ZrMoO6 [Pmm2]
functional: PBEsol
lattice constant a: 3.863 Å
lattice constant b: 7.769 Å
lattice constant c: 4.122 Å
density: 3.801 g/cm³
mean distance to the nearest neighbour: 1.890 Å
shortest distance from Mo to its first shell of neighbours: 1.724 Å

BiSbI6, ultrathin sheet, +0.8% biaxial strain in its plane
functional: PBEsol
ionization potential: 6.25 eV

dhcp aluminum
functional: EAM (force field)
elastic constant C44: 16.72 GPa
Poisson's ratio (Hill average): 0.361
longitudinal speed of sound in a polycrystal: 6.280 km/s
transverse speed of sound in a polycrystal: 2.931 km/s
elastic Debye temperature: 383.2 K
expt.: Al (Fm-3m): Poisson's ratio = 0.34, longitudinal speed of sound = 6420 m/s (298 K, rolled), transverse speed of sound = 3109 m/s (polycrystal), Debye temperature = 433 K (compiled low-temperature limit)

trigonal selenium [No. 152], +1.5% biaxial strain in the (0001) plane
functional: PBE+D3(BJ)
volume: 25.0 Å³ per atom
expt.: unstrained Se (P3121): volume = 27.26 Å³/atom (diffraction)

tetragonal calcium magnesium hafnium phosphide CaMgHf2P4 [No. 123], +4.5% shear strain between [110] and [001]
functional: r2SCAN
mean distance to the nearest neighbour: 2.667 Å
shortest distance from Mg to its first shell of neighbours: 2.667 Å
longest distance from Mg to its first shell of neighbours: 2.692 Å

trigonal stannous bromide [No. 164], on the lattice of NiBr2
functional: LDA
elastic constant C11: 113.6 GPa
elastic constant C12: 50.32 GPa
elastic constant C13: 119.3 GPa
elastic constant C33: 194.7 GPa
elastic constant C44: 74.40 GPa

monoclinic scandium aluminum nitride Sc4AlN5 [No. 12], +3% biaxial strain in the (010) plane, other dimensions held
functional: PBE
mean distance to the nearest neighbour: 2.222 Å
shortest distance from Al to its first shell of neighbours: 2.175 Å
longest distance from Al to its first shell of neighbours: 2.257 Å

zinc-blende GaP [F-43m], -2% biaxial strain in the (110) plane
functional: PW91
remark: without LO-TO splitting
top optical phonon: 371 cm⁻¹
expt.: unstrained GaP (zinc blende, F-43m): highest zone-centre phonon = 367 cm⁻¹ (Raman spectroscopy)

cubic Ba2PSbO6 [No. 225]
functional: MACE-MPA-0 (machine-learned potential)
shear modulus (Hill average): 48.45 GPa
Young's modulus (Hill average): 129.2 GPa
elastic constant C11: 174.6 GPa
elastic constant C12: 106.6 GPa
elastic constant C44: 61.43 GPa

natrite (soda ash), -1.5% biaxial strain in the (001) plane
functional: PET-OMat-S+D3(BJ) (machine-learned potential)
volume: 11.2 Å³ per atom
expt.: unstrained Na2CO3 (C2/m): volume = 11.52 Å³/atom (diffraction)

CoPdSi2 [P21/m], +3.6% shear strain between [100] and [010]
functional: PBE
mean distance to the nearest neighbour: 2.317 Å
shortest distance from Pd to its first shell of neighbours: 2.428 Å
longest distance from Pd to its first shell of neighbours: 2.904 Å

monoclinic niobium platinum selenide NbPtSe4 [No. 10]
functional: GFN1-xTB (tight binding)
remark: without LO-TO splitting
top optical phonon: 208 cm⁻¹

cubic intermetallic CdAg2Sn [No. 225], on the lattice of ZnAg2Sn
functional: PBEsol
density of states within about 0.2 eV of the Fermi level: 0.307 states/eV per atom
mean Fermi velocity: 10.38 10⁵ m/s

trigonal ZrSSe [No. 156]
functional: PBE+D3(BJ)
lattice constant a: 3.681 Å
lattice constant c: 5.868 Å
density: 4.878 g/cm³
mean distance to the nearest neighbour: 2.595 Å

hexagonal intermetallic Li6CuZn [No. 187]
functional: PET-OMAD-S (machine-learned potential)
shear modulus (Hill average): 10.93 GPa
Young's modulus (Hill average): 28.48 GPa
elastic constant C11: 38.23 GPa
elastic constant C12: 19.51 GPa
elastic constant C13: 11.71 GPa
elastic constant C33: 54.66 GPa

tetragonal Ga2S2Te [No. 109], +2.4% biaxial strain in the (001) plane
functional: PBEsol
lattice constant a: 7.226 Å
lattice constant c: 9.962 Å
density: 4.229 g/cm³
mean distance to the nearest neighbour: 2.351 Å
shortest distance from Ga to its first shell of neighbours: 2.294 Å
longest distance from Ga to its first shell of neighbours: 2.578 Å

Hf2SnPtS8 [P2/m], -0.8% uniaxial strain along [100]
functional: revPBE
mean electron mass: 0.49 electron masses

Ti2VWMn4 [R-3m]
functional: r2SCAN
remark: doubtful: it includes the strain energy of another functional's geometry
energy of formation: -0.11 eV per atom

trigonal indium aluminum arsenide In2AlAs3 [No. 156]
functional: PBE
density: 4.846 g/cm³
mean distance to the nearest neighbour: 2.583 Å
lattice constant a: 4.264 Å
lattice constant c: 20.95 Å
mean distance from the As site to its 4 nearest neighbours: 2.615 Å

rhombohedral ScInSe2Te [No. 160]
functional: PBEsol
remark: doubtful: it includes the strain energy of another functional's geometry
energy of formation: -0.89 eV per atom

B31 nickel monosilicide
functional: SevenNet-l3i5 (machine-learned potential)
energy relative to the P213 structure: -80.31 meV/atom

YScInN3 [Imm2]
functional: PBEsol0
calculated band gap: 2.93 eV

monoclinic calcium zirconium oxide [No. 8]
functional: MACE-MPA-0 (machine-learned potential)
volume: 13.5 Å³ per atom
expt.: CaZrO3 (Pm-3m): volume = 12.99 Å³/atom (diffraction)

tetragonal potassium lanthanum hafnium oxide KLaHf2O6 [No. 121]
functional: r2SCAN
density: 7.756 g/cm³
lattice constant a: 5.703 Å

rhombohedral copper antimony disulfide [No. 160], at 4 GPa
functional: r2SCAN
change in volume: -6.709 %

orthorhombic intermetallic AgAuSn8 [No. 21]
functional: LAK
density of states within about 0.2 eV of the Fermi level: 0.407 states/eV per atom

monoclinic GST-225 [No. 8], +2.4% biaxial strain in the (100) plane
functional: PET-OMAD-S (machine-learned potential)
energy relative to the unstrained cell: 9.247 meV/atom
mean in-plane stress, positive in tension: 1.934 GPa

Zr2CSi [Pmmn]
functional: vdW-DF-cx
density of states within about 0.2 eV of the Fermi level: 0.265 states/eV per atom

tungsten molybdenum sulfide WMoS4, ultrathin sheet, +0.5% biaxial strain in its plane
functional: LDA
energy relative to the unstrained cell: 0.725 meV/atom
mean in-plane stress, positive in tension: 0.912 N/m

Sn2N2S [P63/mmc]
functional: PBE
remark: doubtful
mean distance to the nearest neighbour: 2.288 Å
mean distance from the Sn site to its 4 nearest neighbours: 2.202 Å

rhombohedral indium aluminum phosphide In4AlP5 [No. 160]
functional: r2SCAN
energy of formation: -0.42 eV per atom

tetragonal intermetallic IrCo2Cu2Al10 [No. 99], +3% biaxial strain in the (001) plane
functional: PBEsol
remark: doubtful
mean in-plane stress, positive in tension: 5.669 GPa